vdW-DF2 run on Cu2HgSnSSe3 [Cm, #8] finished: cell volume per atom = 27.3 Å3/atom
HSE run on MgHg2STe2 [Cm, #8], at 1 GPa finished: cell volume per atom = 30.5 Å3/atom
GGA-PBEsol run on TaMoSi2C4 [P3m1, #156], ordering with P3m1 symmetry, 10% of pairs unlike finished: cell volume per atom = 11.8 Å3/atom
GGA-PBEsol run on BaPdS2 [Cmcm, #63] finished: cell volume per atom = 24.7 Å3/atom
PBEsol+D3 run on Na2BrI [P4/mmm, #123] finished: cell volume per atom = 28.4 Å3/atom
GGA-PBEsol run on W2Ir3Co3 [P-6m2], +0.75% biaxial strain in the (11-20) plane finished: cell volume per atom = 13.1 Å3/atom
GGA-PBEsol run on In2O3 (diindium trioxide) [C2/m, #12], (001) biaxial strain, ε = +3% finished: cell volume per atom = 12.7 Å3/atom; vs measured: unstrained In2O3 (R-3c): volume 12.61 Å³/atom (diffraction)
PET-OMat-S (machine-learned potential) run on YCo2Ge2 [I4/mmm, #139] finished: cell volume per atom = 15.9 Å3/atom
SCAN+rVV10 run on SrCrF6 [Fm-3m, #225] finished: cell volume per atom = 18.8 Å3/atom; vs measured: SrCrF6 (R-3m): volume 12.52 Å³/atom (diffraction)
PET-OMat-S (machine-learned potential) run on SrMnNiGe2 [C2, #5] finished: cell volume per atom = 18.6 Å3/atom
r²SCAN run on SnO2 (tin(IV) oxide) [P2_1, #4] finished: cell volume per atom = 22.0 Å3/atom; vs measured: SnO2 (P42/mnm): volume 11.91 Å³/atom (diffraction)
WC run on La2Pt2Ag [Cmmm, #65] finished: cell volume per atom = 24.1 Å3/atom
PET-OMat-S (machine-learned potential) run on Zr3Pt4P4 [I-42m, #121] finished: cell volume per atom = 19.5 Å3/atom
r²SCAN run on ZnSb2O6 (zinc antimonate) [C2/m, #12], at 5 GPa finished: cell volume per atom = 11.7 Å3/atom; vs measured: ZnSb2O6 (P42/mnm) at ambient pressure: volume 11.19 Å³/atom (diffraction)
PET-OMat-S (machine-learned potential) run on MgMn5Se6 [P-62m, #189] finished: cell volume per atom = 24.4 Å3/atom
HSE run on KAuCdS2 [P2/c, #13], ε_[100] = +0.5%, uniaxial finished: cell volume per atom = 27.1 Å3/atom